| Compound | Space group | Method | E_form [eV atom⁻¹] | experiment |
|---|---|---|---|---|
| ThNI | #129 | rev-vdW-DF2 | -1.87 | - |
| CuBTe2 | I-42d | r²SCAN+rVV10 | 0.10 | - |
| Rb2GeSe3 | C2/m | r²SCAN+rVV10 | -1.03 | - |
| Ru2Os2Ir3 | P-3m1 | r2SCAN meta-GGA | -0.02 | - |
| pyrite CuS2 | - | r2SCAN meta-GGA | -0.18 | - |
| Y2Os2I | #187 | r2SCAN meta-GGA | -0.63 | - |
| RbAl(HPO3)2 | #164 | r2SCAN meta-GGA | -2.16 | - |
| CdGaAlTe4 | #82 | HSE06+D3 | -0.46 | - |
| LiMgH3 | #161 | r2SCAN meta-GGA | -0.34 | - |
| Tl(AsF6)F2 | #1 | r²SCAN+rVV10 | -2.15 | - |
| CaBeO2 | #152 | r2SCAN meta-GGA | -3.06 | - |
| HfMo2Ga4 | #139 | r2SCAN meta-GGA | -0.27 | - |
| ThOS | #129 | r²SCAN+D4 | -3.41 | - |
| KSrBi2O6 | #146 | r2SCAN meta-GGA | -1.59 | - |
| CsAu3Sn4 | P-3m1 | r2SCAN meta-GGA | -0.18 | - |
| GdBi2AuO6 | #10 | r2SCAN meta-GGA | -1.67 | - |
| ordered CsI0.5Cl0.5 | #166 | r²SCAN+rVV10 | -2.04 | - |
| CdP2 | Pna21 | r²SCAN+rVV10 | -0.18 | - |
| FeBe4Al | #216 | r2SCAN meta-GGA | -0.19 | - |
| Lu3Pt | #62 | r2SCAN meta-GGA | -0.77 | - |
| SrSm2S2F4 | #115 | r2SCAN meta-GGA | -3.61 | - |
| BiSCl | #62 | r²SCAN+rVV10 | -0.81 | formation enthalpy = -208 kJ/mol (give or take 0.023, at 298 K, from decomposition pressures) |
| SrNiGe | #62 | r2SCAN meta-GGA | -0.55 | - |
| KLiNb2O4 | #164 | r2SCAN meta-GGA | -2.46 | - |